First-principles data

Im-3m Nb(110) on Fm-3m LaSe(100) / r2SCAN+rVV10 / W_sep 1.89 J/m2 / minimum interfacial distance 2.71 Å / work function difference (film minus the substrate) 2.36 eV
CuTe(001)/Ca₃VN₃(001) stack / r2SCAN+rVV10 with HSE06 band edges (remark: this method failed a lab check: a barrier's change between two metals on one substrate) / Schottky barrier height for electrons 0.413 eV / Schottky barrier height for holes 1.49 eV
La₂SiO₅(1̄01) covered by W(110) / r2SCAN+rVV10 / metal–substrate distance 1.82 Å
PtCoO₂(011̄2)/monoclinic ZrO₂(111̄) / r2SCAN+rVV10 (remark: this method failed a lab check: work of separation) / W_sep 1.70 J/m2
Pnma NiSi(111) on P-3m1 Sm2O2S(01-11) / r2SCAN+rVV10 / minimum interfacial distance 1.70 Å / dipole potential step across the interface 1.33 eV
Fm-3m Au(100) on I4/mcm Zr2Si(001) / r2SCAN+rVV10 / W_sep 4.25 J/m2 / minimum interfacial distance 2.82 Å / work function difference (film minus the substrate) 1.07 eV
Cu₂MgSiSe₄(010) with a Nd₂O₂Te(101) overlayer / r2SCAN+rVV10 with HSE06 band edges (remark: 4f levels left out) / valence band step from the substrate to the film 1.69 eV / conduction band step from the substrate to the film 1.74 eV
tetragonal GeO₂(100)/GeSb₂Te₄(0001) / r2SCAN+rVV10 / W_sep 0.268 J/m2 / minimum interfacial distance 3.10 Å / dipole potential step across the interface 1.01 eV
SrPd2P2 (I4/mmm), partner: sapphire(0001), face: (1 0 0) / r2SCAN+rVV10 / Wad on sapphire(0001) (r²SCAN+rVV10) 1.49 J/m2
Ga₀.₈₁₂₅In₀.₁₈₇₅As/InP heterojunction (substrate: InP(110)) / HSE06 with spin–orbit coupling / conduction band step from the first layer to the second layer 0.328 eV / valence band step from the second layer to the first layer 0.526 eV / computed band gap of the first layer 0.530 eV / computed band gap of the second layer 1.38 eV
Er on Si(111) / r2SCAN with HSE06 band edges (remark: this method failed a lab check: a barrier's change between two contacts on one III–V crystal; this method failed a lab check: a barrier's change between two nitrides or other such compounds on Si or Ge; 4f levels left out) / Schottky barrier height for electrons 0.0963 eV / Schottky barrier height for holes 1.02 eV; vs lab value: Er on Si: Schottky barrier for electrons 0.33 eV (lightly doped n-type, diode saturation current), Schottky barrier for holes 0.68 eV (p-type Si)
DyCu₂Al₅ (Immm) / r2SCAN / formation energy per atom -0.38 eV atom⁻¹
P21/c As2Se3(010) on F-43m BN(110) / r2SCAN+rVV10 / W_sep 0.352 J/m2 / minimum interfacial distance 2.91 Å / dipole potential step across the interface -0.256 eV
P63/mmc Nb2AlC(0001) on I-42d CaGeN2(101) / r2SCAN+rVV10 (remark: this method failed a lab check: work of separation) / W_sep 2.76 J/m2
orthorhombic lanthanum scandate (Pnma) / r2SCAN / computed band gap 4.50 eV; vs lab value: band gap 6.0 eV (onset of optical conductivity)
Mg₃NF₃(100)/GaAs(110) / r2SCAN+rVV10 / W_sep 0.386 J/m2 / minimum interfacial distance 1.99 Å / dipole potential step across the interface -0.970 eV
TmAu(111)/BaMg₂Sb₂(0001), coincidence cell 2 / r2SCAN+rVV10 (remark: this method failed a lab check: work of separation) / W_sep 1.76 J/m2
hexagonal La(0001)/cubic CdS(110) / r2SCAN+rVV10 (remark: this method failed a lab check: work of separation) / W_sep 2.11 J/m2
TiN(100)/Ba₃V₂O₈(0001) / r2SCAN+rVV10 (remark: this method failed a lab check: work of separation) / W_sep 0.415 J/m2
PdSi/AlGaSb₂(001) Schottky contact / r2SCAN with HSE06 band edges (remark: this method failed a lab check: a barrier's change between two contacts on one III–V crystal; this method failed a lab check: a barrier's change between two nitrides or other such compounds on Si or Ge) / Schottky barrier height for electrons 0.445 eV / Schottky barrier height for holes 0.403 eV
FeNi₃(111)/Si₂N₂O(010) stack / r2SCAN+rVV10 with HSE06 band edges (remark: this method failed a lab check: a barrier's change between two metals on one substrate) / Schottky barrier height for electrons 4.02 eV / Schottky barrier height for holes 2.63 eV
HfS₂(0001)/In₂Si₂O₇(010) / r2SCAN+rVV10 / W_sep 0.483 J/m2 / minimum interfacial distance 2.60 Å / dipole potential step across the interface -0.750 eV
Al(100)/NaO(101̄0) / r2SCAN+rVV10 (remark: this method failed a lab check: work of separation) / W_sep 4.15 J/m2
Fd-3m Ca2Ta2O7(110) on Fd-3m Si(110) / r2SCAN+rVV10 with HSE06 band edges / valence band step from the substrate to the film -2.33 eV / conduction band step from the substrate to the film 0.270 eV